Simulation summary

PBEsol gives Cu4SrBa3O6 [No. 1] a mean atomic volume of 19.8 Å³/atom.
SevenNet-0 (machine-learned potential) predicts that Cs2IrOCl5 [Cmcm] (remark: doubtful: it relaxed to a cell whose proportions differ from the given one's by over 8%) has a mean atomic volume of 30.9 Å³/atom.
r2SCAN gives WRh5 [Amm2] a mean atomic volume of 14.0 Å³/atom.
r2SCAN predicts that GaCu4Y5 [No. 123] has a mean atomic volume of 21.2 Å³/atom.
PBEsol gives HgZnO2 [R-3m] a mean atomic volume of 13.3 Å³/atom.
PET-MAD-S 1.6 (machine-learned potential) gives SrHfP2 [R3m] a mean atomic volume of 22.9 Å³/atom.
HSE06 gives Mg4Ba4As3PO2 [No. 38] a mean atomic volume of 23.3 Å³/atom.
HSE06 gives ScNi2Pt2Au [Imm2] a mean atomic volume of 14.9 Å³/atom.
PBEsol gives CuPt5 [No. 6] a mean atomic volume of 14.6 Å³/atom.
AM05 predicts that zircon-type scandium vanadate has a mean atomic volume of 11.8 Å³/atom. In experiments on it, the volume is 11.72 Å³/atom (diffraction).
MACE-MPA-0 (machine-learned potential) predicts that In2Au2Mg3Ge2 [No. 8] has a mean atomic volume of 21.4 Å³/atom.
HSE06+D3 predicts that ordered In0.5Ga0.5Se [No. 12] has a mean atomic volume of 27.7 Å³/atom.
r2SCAN gives Zn2SiF8 [C2/m] a mean atomic volume of 10.8 Å³/atom.
SevenNet-0 (machine-learned potential) predicts that Cu2ZnHfS4 [P-42m] has a mean atomic volume of 20.2 Å³/atom.
r2SCAN gives Rb4AlInGa4 [Imm2] a mean atomic volume of 31.2 Å³/atom.
rigid-ion Morse (force field) gives Mg5SrO6 [No. 12] a mean atomic volume of 10.8 Å³/atom.